Calculated properties

## orthorhombic VPd$_{2}$ intermetallic in Immm, under uniaxial strain of -2.4% in the [001] direction
PBEsol results
average volume per atom: 13.7 Å3/atom
measured: unstrained VPd2 (Immm): volume = 14.18 Å³/atom (diffraction)

## A15 V$_{3}$Au in Pm-3n, (001) plane strained biaxially by +2.4%
r²SCAN results
average volume per atom: 14.6 Å3/atom
measured: unstrained V3Au (Pm-3m): volume = 15.57 Å³/atom (diffraction)

## rhombohedral InAlPSb in R3m, (0001) plane strained biaxially by -2.4%
PET-MAD-S 1.6 (machine-learned potential) results
average volume per atom: 26.3 Å3/atom

## monoclinic W$_{3}$MoS$_{4}$O$_{4}$ in Pm, under uniaxial strain of -2% in the [100] direction
r²SCAN+D3(BJ) results
average volume per atom: 14.5 Å3/atom